Calculated properties

Experimentally, PbO2 (P42/mnm) at ambient pressure has a volume of 13.88 Å³/atom (diffraction). At the r²SCAN level, PbO2 (Pnnm) (under an applied pressure of 4.5 GPa) shows a volume of 14 Å³/atom. At the r²SCAN level, LaScN2 (Cmmm) shows an energy of formation of -1.6 eV/atom. At the SevenNet-0 (machine-learned potential) level, Ga2Al3PN4 (R3m) shows a bulk modulus of 156 GPa. At the SevenNet-0 (machine-learned potential) level, PdAl4Si (I41/amd) (remark: without LO-TO splitting) shows a top optical phonon of 313 cm-1.